DFT results

1. MgZn2Te3 (1 3 0) (space group Imm2): r2SCAN specific surface energy 0.45 J m-2
2. Ag2CdSiTe4 (1 0 2) (space group I-42m): r2SCAN+rVV10 specific surface energy 0.40 J m-2
3. Zr8N7 (2 2 1) (space group C2/m): r2SCAN (remark: on (221), with the saddle 0.56 eV below the gas) dissociative adsorption barrier of gas-phase H2O (r2SCAN) 0.00 eV
4. scheelite-type SrMoO4 (space group I41/a): r2SCAN, quasi-harmonic to first order r2SCAN-calculated average linear thermal expansivity at T = 300 K 12.2 10⁻⁶/K, average Grüneisen parameter at 300 K (r2SCAN) 1.20, constant-volume thermal pressure coefficient at 300 K from the r2SCAN functional 2.59 MPa/K, r2SCAN lattice thermal expansion coefficient (1/a)(da/dT) at 300 K 8.7 10⁻⁶/K, r2SCAN b-axis CTE at 300 K 8.7 10⁻⁶/K, thermal expansion coefficient along the c axis at 300 K calculated with r2SCAN 19.1 10⁻⁶/K; vs observed: linear thermal expansion coefficient = 11.5 10⁻⁶/K (powder, 298 to 1273 K, high-temperature X-ray diffraction), Grüneisen parameter = 1.034 (Hill average from single-crystal elastic constants, ultrasonic pulse), linear thermal expansion coefficient = 6.9 10⁻⁶/K (scheelite, in the basal plane, 303 K, X-ray powder diffraction), linear thermal expansion coefficient = 17.03 10⁻⁶/K (scheelite, along c, 303 K, X-ray powder diffraction)
5. Ruddlesden-Popper Sr3Fe2O6 (space group I4/mmm), neutral O vacancy defect, oxygen-rich environment: r2SCAN+U formation enthalpy 4.16 eV
6. PbPa15N16 (space group Im-3m): PBEsol magnetic moment 0.00 μB/atom
7. Hf2Si (3 3 2) (space group I4/mcm): PBEsol E_vac − E_F 4.12 eV
8. Ni3Ga (space group P63/mmc): r2SCAN mean formation energy of a set of vacancies 1.47 eV
9. Zr2PdSb3 (space group P-4m2): LDA formation enthalpy -0.66 eV/atom
10. Ga2Ti2O7 (1 2 0) (space group P21/c): r2SCAN specific surface energy 0.95 J m-2
11. KMgAs (space group P4/nmm): r2SCAN lowest antisite pair formation energy 3.53 eV
12. Ti32C16ON16 (space group R3m), no spin: r2SCAN theoretical density 5.11 g/cm3, E_coh 6.85 eV/atom, total DOS at the Fermi energy 0.265 per eV per atom
13. Li2MnN2 (space group Ibam): r2SCANh maximum atomic magnetic moment μ_max 1.93 Bohr magnetons, magnetization 0.00 T
14. Fe2Pd3 (space group Cmcm): r2SCAN theoretical density 10.10 g/cm3, energy relative to competing phases 33 meV per atom, E_coh 4.44 eV/atom, total DOS at the Fermi energy 0.52 per eV per atom
15. CaAg2Se2 (space group P-3m1): r2SCAN computed E_g 1.04 eV
16. Sr3Ga3Ge2TaO14 (space group P321): evGW0 computed E_g 6.48 eV